First-principles data

compound & space group & system & theory & remark & result & experiment \\
\hline
CaIn2O4 & I4/mmm & - & DFT (PBEsol) & doubtful: two programs disagree under PBEsol & calculated minimum direct band gap 0.858 eV & CaIn2O4 (orthorhombic, Pnma): band gap = 3.88 eV (powder, diffuse reflectance) \\
wolframite indium tantalate & P2/c, #13 & ε$_{biax}$ = -2% in the (010) plane & DFT (PBEsol) & - & volume per atom 12 Å³ per atom & unstrained InTaO4 (P2/c): volume = 11.98 Å³/atom (diffraction) \\
CoCd$_6$ & R$\bar{3}$, #148 & - & DFT (PBEsol) & - & lowest zone-centre optic mode frequency (negative when imaginary) 63.97 cm⁻¹ & - \\
Tl$_2$ScYTe$_4$ & P2/m, #10 & - & DFT (r2SCAN) & - & reciprocal of the direction-averaged inverse hole effective mass 0.206 m_0; isotropic shear modulus μ (Hill approximation) 21.30 GPa; Young's modulus E in the Hill approximation 53.11 GPa; Poisson's ratio (Voigt–Reuss–Hill average) 0.247; v$_L$ (polycrystal) 3.115 km/s & - \\
Pb$_4$Cs$_4$I$_3$Cl$_9$ & Pm, #6 & (100) biaxial strain, ε$_∥$ = +3%, ε$_⊥$ = 0 & M05-2X & - & calculated band-gap energy 5.9 eV & - \\
Ru$_6$MoCr & P$\bar{6}$m2, #187 & +3% strain along the [11$\bar{2}$0] axis, no transverse cell relaxation & hybrid DFT (HSE06) & - & calculated band-gap energy 0.0 eV & - \\
C$_9$H$_8$BrNO & P$\bar{1}$, #2 & under 6 GPa & optPBE-vdW & - & calculated band-gap energy 2.6 eV & - \\
Fe$_4$ReV & F$\bar{4}$3m, #216 & - & DFT (PBEsol) & - & volume per atom 11 Å³ per atom & - \\
Al$_4$Cu$_5$Ta & P4/mmm, #123 & - & DFT (PBEsol) & - & volume per atom 13 Å³ per atom & - \\
Al$_2$Co$_3$Ti$_2$ & R3m, #160 & - & DFT (PBEsol) & doubtful: two programs disagree under PBEsol & total magnetic moment per atom 0.2 Bohr magnetons per atom & - \\
PtCo$_2$ & P$\bar{3}$m1, #164 & ε$_{biax}$ = -1% in the (0001) plane & DFT (PBEsol) & doubtful & magneto-crystalline anisotropy energy per atom (positive values indicate an easy axis) 0.220 meV/atom; magnetocrystalline anisotropy energy density (positive for an easy axis) 2.902 MJ/m³; E$_{strain}$ 4.158 meV/atom & - \\
SrNiO$_3$ (strontium nickelate) & P6$_3$mc, #186 & (11$\bar{2}$0) biaxial strain, ε$_∥$ = -2.25%, ε$_⊥$ = 0 & DFT (PBEsol) & - & E$_{strain}$ 9.225 meV/atom; mean in-plane stress σ$_∥$ (positive = tensile) -4.789 GPa & - \\
CrZn$_2$O$_4$ & C2/c, #15 & in the Zn$_2$WO$_4$ lattice & N12 & - & total magnetic moment per atom 0.3 Bohr magnetons per atom & - \\
Fe$_2$CrCSn & P4/mmm, #123 & - & rMGGAC & doubtful & calculated band-gap energy 0.0 eV & - \\
C$_7$H$_8$O$_2$Te & P$\bar{1}$, #2 & - & MACE-MPA-0+D3(BJ) (machine-learned potential) & doubtful: it relaxed to a cell whose proportions differ from the given one's by over 8% & volume per atom 12 Å³ per atom & - \\
Gd$_2$CN$_2$O$_2$ & P$\bar{3}$m1, #164 & in the Nd$_2$CN$_2$O$_2$ lattice & hybrid DFT (HSE06) & - & calculated band-gap energy 4.9 eV & - \\
BaAg2GeSSe3 & P1 & - & SevenNet-l3i5+D3(BJ) (machine-learned potential) & - & lowest zone-centre optic mode frequency (negative when imaginary) 25.92 cm⁻¹ & - \\
SnBrCl & Cmmm, #65 & - & GLLB-SC & - & calculated minimum direct band gap 3.125 eV & - \\
TiS$_2$ (titanium disulfide) & - & 2D form, in the HfS$_2$ lattice & rSCAN & - & CBM depth below vacuum 5.8 eV & - \\
Mo$_3$Ti & Fm$\bar{3}$m, #225 & under 5 GPa & hybrid DFT (HSE06) & - & DOS within ~0.2 eV of E$_F$ 0.653 states/eV per atom; avg. Fermi velocity v$_F$ 6.680 10⁵ m/s & - \\
Pb$_2$LiNaS$_3$ & Cm, #8 & - & DFT (PBEsol) & - & bulk elastic modulus 23 GPa & - \\
Mn$_2$PdCo$_3$ & Amm2, #38 & - & PET-OMat-S (machine-learned potential) & - & formation enthalpy 0.1 eV/atom & - \\
NaKFrAs & P$\bar{3}$m1, #164 & - & DFT (PBEsol) & - & formation enthalpy -0.3 eV/atom & - \\
RhPd8 & I4/mmm & +0.75% biaxial strain in the (001) plane & GFN1-xTB (tight binding) & - & E$_{strain}$ 0.182 meV/atom; mean in-plane stress σ$_∥$ (positive = tensile) 0.232 GPa & - \\